{"formula": "Li4CuCl5", "sg": "#11", "xc": "DFT (r2SCAN)", "ΔEf [eV atom⁻¹]": -1.75}
{"formula": "Ga2SnSe3", "sg": "P3m1", "xc": "hybrid DFT (HSE06)", "theoretical electronic band gap [eV]": 1.47}
{"formula": "K2NiF4", "sg": "I4/mmm", "xc": "DFT (r2SCAN)", "ΔEf [eV atom⁻¹]": -2.74}
{"formula": "GdCd4O(BO3)3", "sg": "#8", "xc": "DFT (PBE)", "volume per atom [Å³/atom]": 12.4, "experiment": "volume 12.04 Å³/atom (293 K, diffraction)"}
{"formula": "ordered Cs0.4Li0.6I", "sg": "#12", "xc": "r2SCAN+rVV10", "calculated density [g/cm³]": 4.04, "energy relative to the most stable decomposition products [meV/atom]": 0, "E_coh [eV atom⁻¹]": 2.91}
{"formula": "La3AuO4", "sg": "P4/mmm", "xc": "hybrid DFT (HSE06)", "ΔEf [eV atom⁻¹]": -2.98}
{"formula": "GaSCl", "sg": "#29", "xc": "DFT (PBE)", "total magnetic moment per atom [Bohr magnetons per atom]": 0.00}
{"formula": "CrO", "sg": "C2", "case": "start: HSE06", "xc": "spin-polarised G₀W₀@HSE06 (with PBE+U's spin-orbit coupling added)", "HSE06+G0W0 band gap with spin-orbit coupling [eV]": 3.31, "CBM spin splitting (G0W0+SOC, HSE06 starting point) [eV]": 0.00, "energy of the lowest unoccupied d state above the CBM (G0W0 on HSE06, with SOC) [eV]": 0.00}
{"formula": "Gd3MgAu4", "sg": "Im-3m", "xc": "r2SCAN+rVV10", "remark": "the magnetic order is undecided", "total magnetic moment per atom [Bohr magnetons per atom]": 2.78}
{"formula": "WMoNi6", "sg": "P4/mmm", "xc": "DFT (r2SCAN)", "ΔEf [eV atom⁻¹]": -0.03}
{"formula": "Co3Mn3W2O12", "sg": "P1", "xc": "r2SCAN+U", "remark": "the magnetic order is undecided", "highest magnetic moment on any atom [Bohr magnetons]": 4.15, "μ0M [T]": 0.63, "FM stabilisation energy against the most favourable competing order [meV per magnetic atom]": -21}
{"formula": "Cu3Au-type ZrPt3", "xc": "DFT (r2SCAN)", "calculated density [g/cm³]": 17.27, "energy relative to the most stable decomposition products [meV/atom]": 14, "E_coh [eV atom⁻¹]": 6.79, "electronic density of states at the Fermi level N(EF) [per eV per atom]": 0.11}
{"formula": "Ca3MgB16O28", "sg": "#6", "xc": "DFT (r2SCAN)", "volume per atom [Å³/atom]": 8.1}
{"formula": "Pd4HgZn2Sn", "sg": "#123", "xc": "DFT (r2SCAN)", "shear modulus [GPa]": 22, "Young's modulus (Y) [GPa]": 63}
{"formula": "CoGeF8", "sg": "#44", "xc": "DFT (r2SCAN)", "volume per atom [Å³/atom]": 11.5}
{"formula": "Fe(SO4)F", "sg": "C2/c", "xc": "r2SCAN+U+rVV10", "total magnetic moment per atom [Bohr magnetons per atom]": 0.00}
{"formula": "AgMg2AlS4", "sg": "#31", "xc": "DFT (r2SCAN)", "calculated density [g/cm³]": 2.94, "energy relative to the most stable decomposition products [meV/atom]": 5, "E_coh [eV atom⁻¹]": 4.00}
{"formula": "KNbWO6", "sg": "#3", "xc": "DFT (r2SCAN)", "volume per atom [Å³/atom]": 13.5}
{"formula": "CsTlTa2O6", "sg": "#74", "xc": "DFT (r2SCAN)", "theoretical electronic band gap [eV]": 1.60}
{"formula": "YRhGa", "sg": "#62", "xc": "DFT (PBE)", "ΔEf [eV atom⁻¹]": -0.89}
{"formula": "LiMnF4", "sg": "#146", "xc": "r2SCAN+U", "remark": "the magnetic order is undecided", "highest magnetic moment on any atom [Bohr magnetons]": 3.24, "μ0M [T]": 0.00, "FM stabilisation energy against the most favourable competing order [meV per magnetic atom]": 0.0}
{"formula": "Nb2O2BrF5", "sg": "#1", "xc": "r2SCAN+rVV10", "total magnetic moment per atom [Bohr magnetons per atom]": 0.00}
{"formula": "FePtSn", "sg": "#38", "xc": "DFT (PBE)", "volume per atom [Å³/atom]": 17.4}
{"formula": "Rb2NaGdF6", "sg": "#87", "xc": "DFT (r2SCAN)", "volume per atom [Å³/atom]": 17.6}
{"formula": "MnCN2 (manganese(II) carbodiimide)", "sg": "#62", "xc": "hybrid DFT (HSE06)", "theoretical minimum direct band gap [eV]": 4.00}
{"formula": "Sr5Sm2O8", "sg": "#164", "case": "compare: mixture", "xc": "DFT (PBE)", "remark": "4f levels left out", "DFT-PBE energy gap Eg [eV]": 3.53}
{"formula": "Ca2ScVO6", "sg": "P21/c", "xc": "DFT (r2SCAN)", "calculated density [g/cm³]": 3.97, "energy relative to the most stable decomposition products [meV/atom]": 59, "E_coh [eV atom⁻¹]": 6.23}
{"formula": "Si4As2O11", "sg": "Cm", "xc": "r2SCAN+rVV10", "calculated density [g/cm³]": 2.75, "E_coh [eV atom⁻¹]": 5.81}
{"formula": "TeO3 (tellurium(VI) oxide)", "sg": "#148", "xc": "DFT (PBE)", "ΔEf [eV atom⁻¹]": -0.78, "experiment": "TeO3 (R-3c): formation enthalpy -348 kJ/mol (298 K)"}
{"formula": "Mn3Co3As2S", "sg": "#189", "xc": "DFT (PBE)", "volume per atom [Å³/atom]": 12.2}
{"formula": "TiVH4", "sg": "P4/mmm", "xc": "DFT (r2SCAN)", "ΔEf [eV atom⁻¹]": -0.41}
{"formula": "LiAlZr2S6", "sg": "#162", "xc": "r2SCAN+rVV10", "calculated density [g/cm³]": 3.26, "energy relative to the most stable decomposition products [meV/atom]": 60, "E_coh [eV atom⁻¹]": 5.18}